Formula  Space group  Method  Volume [Å³/atom]  experimental value
orthorhombic Co2NbRu4W  Pmm2, #25  SevenNet-0 (machine-learned potential)  13.9  -
moissanite-6H (CSi)  -  DFT-r2SCAN  10.3  volume = 10.36 Å³/atom (6-layer polytype, diffraction)